DFT-r2SCAN gives CaSrTi2O6 (Pmm2) (-1% biaxial strain in the (001) plane) a mean electron mass of 0.65 m_e. DFT-PBEsol predicts that MgScGaO4 (R3m) (+0.5% strain applied along the [0001] axis) has a volume of 11.3 Å³/atom. PBE+U gives CdZnCrO4 (P4322) a largest spin moment on one atom of 2.200 μB. rVV10 gives 1T-titanium diselenide a density of 5.078 g/cm³, a mean distance to the nearest neighbour of 2.583 Å, a lattice constant a of 3.581 Å, a lattice constant c of 6.060 Å and a mean distance from the Ti site to its 6 nearest neighbours of 2.583 Å. Measurements on TiSe2 (P-3m1) find a density of 5.26 g/cm³ (hexagonal) and a = 3.535, c = 6.004 Å (octahedral). SCAN gives MgW (Cmmm) ((001) plane strained biaxially by -1.5%) a volume of 16.0 Å³/atom. Experiment gives unstrained MgW (P2/c) a volume of 32.58 Å³/atom (diffraction). DFT-PBEsol gives AgGaOSe (R3m) a volume of 15.3 Å³/atom. GFN1-xTB (tight binding) predicts that anatase TiO2 (I41/amd) (-1% biaxial strain in the (100) plane) has a lowest optical phonon at the zone centre (negative if imaginary) of -25.27 cm⁻¹. DFT-PBE gives Sr2TiGeO6 (Fm-3m) (remark: doubtful) a mean electron mass of 1.67 m_e.